Calculated properties

TiVGe2 in Pmmm by PET-MAD-S 1.6 (machine-learned potential) => formation energy from the elements -0.27 eV per atom
YScGaN<sub>3</sub> in #156 by SevenNet-l3i5 (machine-learned potential) => lowest zone-center optical phonon frequency (negative if imaginary) 92.20 cm-1
ZnPbSn<sub>2</sub>O<sub>6</sub> in #8 by MACE-MPA-0+D3(BJ) (machine-learned potential) => average volume per atom 15.9 Å3/atom
WMoS4 in Pm, -0.5% biaxial strain in the (001) plane by PBE+D3(BJ) => d<sub>max</sub> from S to its first coordination shell 2.404 angstrom, strain perpendicular to the (001) plane 0.260 %
Sn<sub>4</sub>S<sub>2</sub>SeTe in #6 by rev-vdW-DF2 => length of lattice vector a 4.569 angstrom, b-axis lattice constant 4.168 angstrom, unit cell dimension c 23.22 angstrom, ρ 5.601 g cm⁻³, mean NN distance 2.728 angstrom, conventional unit cell angle β 90.50 deg
KNaH2S2 in Pm, -0.5% biaxial strain in the (001) plane by DFT (r2SCAN) => calculated bandgap 3.65 eV
PbGe<sub>2</sub>SnTe<sub>5</sub> in #156, P3m1 order with 30% unlike pairs by rev-vdW-DF2 => DOS within ~0.4 eV of E<sub>F</sub> 0.509 states/eV per atom, energy relative to the P3m1 ordering with 20% unlike pairs 2.095 meV atom⁻¹
Mg2LiPd in Fm-3m by PET-OMat-S (machine-learned potential) => average volume per atom 17.1 Å3/atom
trigonal tellurium by PBE+D3 => average volume per atom 34.0 Å3/atom [measured: volume 33.77 Å³/atom (diffraction)]
Cd<sub>2</sub>ZnSeTe<sub>2</sub> in #156 by DFT (PBEsol) => formation energy from the elements -0.42 eV per atom
GaAl<sub>2</sub>As<sub>3</sub> in #119, +2% uniaxial strain along [001] by GFN1-xTB (tight binding) => average volume per atom 22.6 Å3/atom
LiIrIn<sub>2</sub> in #225 by DFT (PBE) => C44 67.78 GPa, ν (Hill average) 0.332, aggregate compressional wave velocity V<sub>P</sub> 3.905 km s⁻¹, isotropic aggregate V<sub>S</sub> 1.957 km s⁻¹, elastic Debye temperature θ<sub>D</sub> 251.9 K
CsRbSn<sub>2</sub>Br<sub>6</sub> in #123, +1% biaxial strain in the (100) plane by PET-OMat-S+D3(BJ) (machine-learned potential) => average volume per atom 39.9 Å3/atom
zinc-blende ZnSe in #216 by DFT (PBE) => ρ 5.091 g cm⁻³, mean NN distance 2.482 angstrom, length of lattice vector a 5.732 angstrom, average distance from the Se site to its 4 nearest neighbors 2.482 angstrom [measured: density 5.26 g/cm³ (theoretical density), a = 5.667 Å (zinc blende, 300 K)]
ordered W<sub>0.5</sub>Mo<sub>0.5</sub>O<sub>3</sub>, two-dimensional (2D) nanosheet, +1% uniaxial strain along a shortest lattice vector by PBEsol+U => calculated bandgap 1.34 eV
ordered Ta<sub>0.5</sub>Nb<sub>0.5</sub>P in #44, +0.5% uniaxial strain along [100] by DFT (PBEsol) => average volume per atom 15.5 Å3/atom
Ta<sub>4</sub>C<sub>5</sub> in #87, +2% biaxial strain in the (001) plane by DFT (PBE) => average volume per atom 12.5 Å3/atom
CuAlC<sub>2</sub>O<sub>6</sub> in #148 by GW (G0W0 from PBEsol) => calculated lowest direct band-gap energy E<sub>dir</sub> 2.933 eV
monoclinic aluminium niobate, on the lattice of GaNbO4 by HSE06@PBE => calculated lowest direct band-gap energy E<sub>dir</sub> 5.752 eV
TiFeO3 in R3c, +1.5% biaxial strain in the (0001) plane by DFT (LDA) => net magnetic moment μ 0.80 Bohr magnetons per atom
EuZnSiSe4 in Ama2, +1% biaxial strain in the (010) plane, other dimensions held by DFT (LDA) => maximum local spin moment 6.635 Bohr magnetons, strain energy per atom 1.115 meV atom⁻¹, mean in-plane stress (negative in compression) 0.838 GPa
AuCuO in Cmme, on the lattice of InCuO by DFT (PBE) (remark: doubtful: it relaxed to a cell whose proportions differ from the given one's by over 8%) => DOS within ~0.4 eV of E<sub>F</sub> 0.307 states/eV per atom
RhPtAl2 in P4/mmm by RPBE => DOS within ~0.2 eV of E<sub>F</sub> 0.391 states/eV per atom, average band velocity magnitude at E<sub>F</sub> 5.928 10⁵ m/s
Lu2Si2O7 in Fd-3m by DFT (PBEsol) => C44 138.6 GPa, ν (Hill average) 0.251, aggregate compressional wave velocity V<sub>P</sub> 7.422 km s⁻¹, isotropic aggregate V<sub>S</sub> 4.282 km s⁻¹, elastic Debye temperature θ<sub>D</sub> 661.3 K